{"formula": "SiC", "sg": "P6₃/mmc", "xc": "LDA", "V/N [A^3/atom]": 15.7, "experiment": "SiC (R3m): volume 10.36 Å³/atom (diffraction)"}
{"formula": "AlGaInN₃", "sg": "Cm", "xc": "MACE-MPA-0 (machine-learned potential)", "V/N [A^3/atom]": 12.6}
{"formula": "InNi₂Zr₂", "sg": "P4/mbm", "xc": "MACE-MPA-0 (machine-learned potential)", "V/N [A^3/atom]": 17.5}
{"formula": "Ca3BiTaO7", "sg": "I4mm", "case": "at 1 GPa", "xc": "vdW-DF-C09", "V/N [A^3/atom]": 15.6}
{"formula": "ThSbSe", "sg": "P4/nmm", "xc": "r²SCAN", "V/N [A^3/atom]": 26.9}
{"formula": "CuAu-ordered In₀.₅Ga₀.₅P", "sg": "P4̄m2", "xc": "PET-MAD-S 1.6 (machine-learned potential)", "V/N [A^3/atom]": 22.9}
{"formula": "2H-Si₀.₅Ge₀.₅", "xc": "PBE", "V/N [A^3/atom]": 21.9}
{"formula": "ordered MoSe₀.₅Te₁.₅", "sg": "Pm", "case": "(001) biaxial strain, ε = +2%", "xc": "r2SCAN+D3(BJ)", "V/N [A^3/atom]": 24.8}
{"formula": "TiVGeSi3", "sg": "C2", "xc": "SevenNet-l3i5 (machine-learned potential)", "V/N [A^3/atom]": 13.8}
{"formula": "wurtzite AlAs", "sg": "P6₃mc", "xc": "CHGNet 0.3.0 (machine-learned potential)", "V/N [A^3/atom]": 23.6, "experiment": "AlAs (F-43m): volume 22.67 Å³/atom (diffraction)"}
{"formula": "Ga₄Br₇", "sg": "R3̄m", "xc": "PET-OMAD-S (machine-learned potential)", "V/N [A^3/atom]": 30.4}
{"formula": "ordered Ta₀.₂Nb₀.₈P", "sg": "P6̄m2", "xc": "PBEsol", "V/N [A^3/atom]": 15.6}
{"formula": "AlIn₆As₄Sb₃", "sg": "R3m", "case": "(0001) biaxial strain, ε = +2%", "xc": "PBEsol", "V/N [A^3/atom]": 31.5}
{"formula": "MoW₃S₃Se₅", "sg": "Cm", "case": "(100) biaxial strain, ε = -1.6%", "xc": "GFN1-xTB (tight binding)", "V/N [A^3/atom]": 17.8}
{"formula": "2H-Si", "xc": "LDA", "V/N [A^3/atom]": 19.7, "experiment": "Si (Fd-3m): volume 20.02 Å³/atom (diffraction)"}
{"formula": "Ge₂HfTiO₆", "sg": "P4/mmm", "xc": "CHGNet 0.3.0 (machine-learned potential)", "V/N [A^3/atom]": 12.7}
{"formula": "MoNbS₂Se₂", "sg": "P3m1", "case": "(0001) biaxial strain, ε = +1.6%", "xc": "PBE+D3(BJ)", "V/N [A^3/atom]": 19.7}
{"formula": "K2TaNbO6", "sg": "C2", "xc": "PBEsol", "V/N [A^3/atom]": 15.7}
{"formula": "RbPCrO₄", "sg": "Pna2₁", "xc": "PBE+U", "V/N [A^3/atom]": 16.3}
{"formula": "TaC", "sg": "P63/mmc", "xc": "LDA", "V/N [A^3/atom]": 12.6, "experiment": "TaC (Fm-3m): volume 11.04 Å³/atom (diffraction)"}
{"formula": "Mg3ZnO4", "sg": "Cmmm", "xc": "SevenNet-0 (machine-learned potential)", "V/N [A^3/atom]": 9.8}
{"formula": "ordered ZrS₀.₅Se₁.₅", "sg": "P3m1", "xc": "PBE+D3(BJ)", "V/N [A^3/atom]": 23.7}
{"formula": "CdSe", "sg": "P3₂21", "xc": "PBE", "V/N [A^3/atom]": 26.2, "experiment": "CdSe (P63mc): volume 28.05 Å³/atom (diffraction)"}
{"formula": "Co₅ScSm₄Ge₅", "sg": "R3m", "xc": "PBE", "V/N [A^3/atom]": 20.2}
{"formula": "B2 CdAu", "sg": "Pm3̄m", "xc": "PBEsol", "V/N [A^3/atom]": 18.3, "experiment": "volume 18.30 Å³/atom (diffraction)"}
{"formula": "In3GaSe3S", "sg": "P3m1", "case": "-0.5% biaxial strain in the (0001) plane", "xc": "PBE+D3(BJ)", "V/N [A^3/atom]": 27.0}
{"formula": "edgarbaileyite (Hg₆Si₂O₇)", "xc": "PBEsol", "V/N [A^3/atom]": 16.8, "experiment": "volume 16.74 Å³/atom (diffraction)"}
{"formula": "Mg2CdCaS4", "sg": "Cm", "xc": "r²SCAN", "V/N [A^3/atom]": 25.3}
{"formula": "AlCu₂Sb", "sg": "Pmn2₁", "xc": "PBE", "V/N [A^3/atom]": 16.9}
{"formula": "NbCrS₄", "sg": "Cmmm", "case": "nonmagnetic calculation", "xc": "PBEsol", "V/N [A^3/atom]": 17.6}
{"formula": "ordered Hf₀.₂₅Zr₀.₇₅C", "sg": "Pm3̄m", "case": "(110) biaxial strain, ε = -2.4%", "xc": "PBEsol", "V/N [A^3/atom]": 12.2}
{"formula": "BiCd₂", "sg": "P6/mmm", "xc": "PBE", "V/N [A^3/atom]": 26.9}